[r2SCAN meta-GGA] RbTaWO6 (Pnma): volume = 16.4 Å³/atom
[r2SCAN meta-GGA] (001)-oriented Ni4B3 surface (P2_1/c), no spin: work function = 4.80 eV
[r2SCAN meta-GGA] Co3Ga2Ge2 (Cmmm): volume = 12.9 Å³/atom
[HSE06 hybrid DFT] Ba2CuTeO6 (I4/mmm): net magnetic moment = 0.00 μB/atom
[HSE06 hybrid DFT] W18MoNS34 (P3m1): calculated band gap = 1.04 eV
[r2SCAN meta-GGA] LiMg2Hf2TaN6 (Fddd): shear modulus = 147 GPa, Young's modulus = 351 GPa
[r2SCAN meta-GGA] phenacite-type Li2MoO4: formation energy = -2.32 eV/atom; vs experiment: formation enthalpy = -363.36 kcal/mol (298 K)
[a learned potential, on slabs that it relaxed and DFT didn't] Ga33O47 (Pm), face: (2 1 0): mean surface energy of the equilibrium shape, from slabs that a learned potential relaxed and DFT didn't = 0.92 J/m², share of the equilibrium shape on its main form of face, from slabs that a learned potential relaxed and DFT didn't = 63 %, flatness of the equilibrium shape, from slabs that a learned potential relaxed and DFT didn't = 3.12, elongation of the equilibrium shape, from slabs that a learned potential relaxed and DFT didn't = 1.05, sphericity of the equilibrium shape, from slabs that a learned potential relaxed and DFT didn't = 0.73, share of the equilibrium shape on {210}, from slabs that a learned potential relaxed and DFT didn't = 2 %
[r²SCAN+rVV10] Li4Ho3ScTe8 (R-3m): density = 6.00 g/cm³, energy above competing phases = 8 meV/atom
[r2SCAN meta-GGA] Zr2WC3 (P6_3/mmc): density = 9.34 g/cm³, energy above competing phases = 20 meV/atom, cohesive energy = 7.74 eV/atom, states at Fermi level = 0.02 per eV per atom
[r²SCAN+rVV10] (01-12)-oriented Y5Zr3N8 surface (R-3m): surface energy = 1.55 J/m2
[r2SCAN meta-GGA] Gd4Cr4SiO20 (I4_1/a) (remark: the magnetic order is undecided): largest atomic moment = 6.89 μB, magnetisation = 0.00 T, lead of parallel spins over the best other order = -1 meV per magnetic atom
[r2SCAN meta-GGA] Ca7Mg10Al16Te40 (R3), neutral Al vacancy, Al-rich: formation energy = 0.77 eV
[RPBE] (11-20)-oriented TiRu2OsAl2 surface (P-3m1) (remark: on (11−20), next to Os and Ti): barrier to splitting adsorbed N2 in RPBE = 0.90 eV, transition-state energy for splitting N2 in RPBE = 0.01 eV
[r²SCAN+rVV10] (100)-oriented Mg2GeTe4 surface (Pnma): surface energy = 0.33 J/m2
[r²SCAN+rVV10] scheelite-type AgReO4: calculated least direct gap = 2.42 eV
[r2SCAN meta-GGA] SrSnAs2 (R-3m): bulk modulus = 57 GPa
[HSEsol] CdZnSi2As4 (I-42m): net magnetic moment = 0.00 μB/atom
[r²SCAN+U] CuGa3V4O16 (P2/m): bulk modulus = 108 GPa
[r²SCAN+rVV10] BaLa6ThAs7S (P4/mmm): density = 6.21 g/cm³, energy above competing phases = 33 meV/atom, cohesive energy = 5.52 eV/atom, states at Fermi level = 0.17 per eV per atom
[HSE06+D3] CuBr (P6222): volume = 20.1 Å³/atom; vs experiment: CuBr (F-43m): volume = 23.09 Å³/atom (diffraction)
[r²SCAN+rVV10] LiCdZn7GaSe8S2 (P2/m): bulk modulus = 49 GPa
[r²SCANh] RbReO3 (Cmmm): density = 7.92 g/cm³, energy above competing phases = 112 meV/atom
[r2SCAN meta-GGA] Na5Cu3Ti4O12 (C2/m): calculated band gap = 1.57 eV
[r2SCAN meta-GGA] Ca4Ga7AlO16 (Pmn2_1): net magnetic moment = 0.00 μB/atom
[HSE06 hybrid DFT] AgScSCl2 (P21/m): calculated least direct gap = 3.28 eV, calculated band gap with spin-orbit coupling = 3.04 eV
[r²SCAN+rVV10] (10-1)-oriented K2Ge2SiO7 surface (P2_1): surface energy = 0.85 J/m2
[r²SCAN+rVV10] Cd4ZnS5 (P3m1): shear modulus = 17 GPa, Young's modulus = 48 GPa
[RPBE] (0001)-oriented La2Pt6Si surface (R-3m) (remark: relaxed again to a volume 9% larger than its try's): adsorption energy of O by RPBE = 1.38 eV, adsorption energy of CO by RPBE = -0.60 eV, adsorption energy of O less that of CO by RPBE = 1.98 eV
[r2SCAN meta-GGA] Ag2MgGeO4 (I-4): volume = 13.7 Å³/atom
[r2SCAN meta-GGA] Ti4Cu2O (Fd-3m) (remark: the magnetic order is undecided): largest atomic moment = 0.38 μB, magnetisation = 0.28 T, size of the spin polarisation at Fermi level = 23 %, lead of parallel spins over the best other order = 3 meV per magnetic atom
[r2SCAN meta-GGA] Ba6Ti3Te2O18 (Immm), (011) surface: surface energy = 0.77 J/m2